Simulation summary

| compound | space group | case | method | remark | result | experimental value |
|---|---|---|---|---|---|---|
| TaBTe | R-3m | - | HSE06+D3(BJ) | - | minimum optical phonon frequency ω_min at the Γ point (imaginary modes negative) 86.08 cm⁻¹ | - |
| Ga2Sc | P6/mmm | - | HSE | - | minimum optical phonon frequency ω_min at the Γ point (imaginary modes negative) 67.33 cm⁻¹ | - |
| AlAsO4 | F-43m | - | evGW0@PBEsol | - | theoretical direct band gap 8.550 eV | - |
| InScCs2Br6 | R-3 | - | r²SCAN | - | theoretical E_gap 2.55 eV | - |
| Ag2SrSe2 | I4/mmm | - | N12 | doubtful | static dielectric constant 30.7 | - |
| TaLaSi3 | P6_3/mmc | - | HSE | - | near-Fermi-level density of states (DOS, window half-width ≈ 0.2 eV) 0.317 states/eV per atom | - |
| HgSrF4 | P4/nmm | (2+2) SL | SevenNet-l3i5 (machine-learned potential) | - | heat of formation -2.72 eV atom⁻¹ | - |
| GeSiC | Imm2 | ε_[100] = +3%, uniaxial | PET-OMAD-S (machine-learned potential) | - | minimum optical phonon frequency ω_min at the Γ point (imaginary modes negative) 122.0 cm⁻¹ | - |
| MgSe | P4_2/mnm | - | M06 | - | theoretical E_gap 4.39 eV | MgSe (zincblende, F-43m): band gap = 4.0 eV |
| Ru3AlTa | Cmcm | - | r²SCAN | - | volume per atom 14.4 Å^3/atom | - |
| GaP | Cmc21 | - | BLYP | - | theoretical E_gap 1.41 eV | GaP (F-43m): band gap = 2.26 eV (300 K) |
| Ti4CuZn | P4/mmm | - | GGA-PBEsol | - | C33 150.2 GPa; C44 100.2 GPa; direction-averaged ωp 2.940 eV; unscreened plasma energy in the basal plane 3.169 eV; bare c-axis plasma frequency ωp,c 2.418 eV; direction-averaged ρλ 16.29 10⁻¹⁶ Ω m² | - |
| HfK2TeO6 | Fm-3m | - | SevenNet-0 (machine-learned potential) | - | volume per atom 13.2 Å^3/atom | - |
| AsNO | I212121 | on the lattice of PNO | HSE | - | theoretical direct band gap 5.011 eV | - |
| Mn2Ge | P6_3/mmc | +1% equibiaxial strain in (0001), other strain components zero | r2SCAN+SOC | - | magnetic moment per atom 2.19 μB/atom | - |
| CoIrNb | P6_3/mmc | 12 GPa | GGA-PBEsol | - | near-Fermi-level density of states (DOS, window half-width ≈ 0.2 eV) 0.733 states/eV per atom | - |